tetragonal CdIn₂GeP₄ (space group No. 121) by r2SCAN+rVV10 -> bulk modulus 73 GPa
HoIr (space group Pm-3m) by r2SCAN meta-GGA -> density 15.27 g/cm³, energy above competing phases -22 meV/atom, states at Fermi level 0.27 per eV per atom
trigonal YMoS₃ (space group No. 162) by r2SCAN meta-GGA -> volume 25.7 Å³/atom
orthorhombic CaAlCrO₄ (space group No. 62) by r2SCAN meta-GGA -> theoretical band gap 2.99 eV
cubic NaLi₂Sb (111) surface (space group No. 225) by r2SCAN+rVV10 -> surface energy 0.55 J/m2
rhombohedral BeO (space group No. 160) by HSE06+D3 -> volume 6.7 Å³/atom [measured: BeO (P63mc): volume = 6.90 Å³/atom (diffraction)]
tetragonal LuTa₄Re₃Os₂ (space group No. 123) by r2SCAN meta-GGA -> formation energy -0.50 eV/atom
rhombohedral AcHfN₂ (space group No. 166) by r2SCAN meta-GGA -> density 11.83 g/cm³, energy above competing phases 52 meV/atom, cohesive energy 6.42 eV/atom, states at Fermi level 0.26 per eV per atom
monoclinic ordered Sn₀.₇₅Ge₀.₂₅O₂ (space group No. 10) by r2SCAN meta-GGA -> formation energy -1.82 eV/atom
hexagonal TiTa₂Si₆ (space group No. 180) by r2SCAN+rVV10 -> bulk modulus 185 GPa
Pd13Ge2 (space group P-1) by r2SCAN meta-GGA -> bulk modulus 167 GPa
monoclinic TlGaS₂ by r2SCAN meta-GGA -> volume 25.2 Å³/atom